Calculated properties

Within DFT-HSE06, hexagonal MoCo<sub>5</sub> in P-62m, No. 189 (remark: doubtful) is found to have a volume of 12 Å³/atom.
Within DFT-r2SCAN, tetragonal ordered Sc<sub>0.6</sub>Al<sub>0.4</sub>N in I4/mmm, No. 139 is found to have a volume of 10 Å³/atom.
vacancy-ordered double perovskite Rb<sub>2</sub>SnCl<sub>6</sub> (+2% [001] uniaxial strain) was studied in MACE-MPA-0 (machine-learned potential), where its volume equals 32 Å³/atom. Measurements on unstrained Rb2SnCl6 (Fm-3m) find a volume of 28.94 Å³/atom (diffraction).
Within r2SCAN+SOC, RhSb in P63/mmc is found to have a volume of 19 Å³/atom. In experiments on RhSb (Pnma), the volume is 18.26 Å³/atom (diffraction).
rhombohedral ZnPS<sub>3</sub> in R-3, No. 148 was studied in HSE06+D3, where its volume equals 20 Å³/atom.
Within DFT (LDA), tetragonal BaRh<sub>2</sub>AsP in I4mm, No. 107 is found to have a volume of 20 Å³/atom.
Within r2SCAN+D3(BJ)-ATM, tetragonal CeSnO<sub>4</sub> in P4/mmm, No. 123 (biaxially strained by -3% in the (001) plane) is found to have a volume of 12 Å³/atom.
orthorhombic PtTe<sub>2</sub> in Pnnm, No. 58 was studied in DFT-r2SCAN, where its volume equals 26 Å³/atom. Experiment gives PtTe2 (P-3m1) a volume of 24.43 Å³/atom (diffraction).
Within DFT-PBEsol, orthorhombic Mn<sub>2</sub>FeNi in Pmm2, No. 25 is found to have a volume of 10 Å³/atom.
Within MS-PBEl, trigonal ordered Li<sub>0.5</sub>Na<sub>0.5</sub>AgSe in P-3m1, No. 164 is found to have a volume of 21 Å³/atom.
Within DFT-r2SCAN, rhombohedral In<sub>4</sub>Al<sub>3</sub>As<sub>2</sub>Sb<sub>5</sub> in R3m, No. 160 is found to have a volume of 31 Å³/atom.
orthorhombic Nb in Fddd, No. 70 was studied in DFT-HSE06, where its volume equals 18 Å³/atom. In the lab, Nb (Im-3m) shows a volume of 18.56 Å³/atom (diffraction).
monoclinic SrLuAgSe<sub>3</sub> in C2/m, No. 12 was studied in DFT-PBEsol, where its volume equals 25 Å³/atom.
orthorhombic Ti<sub>2</sub>NbIr in Ama2, No. 40 was studied in DFT-HSE06, where its volume equals 16 Å³/atom.
Within DFT-PBEsol, Pb3Ga2O6 in I4/mmm is found to have a volume of 14 Å³/atom.
Li2AgIrCl6 in P-3m1 was studied in PET-OMat-S (machine-learned potential), where its volume equals 30 Å³/atom.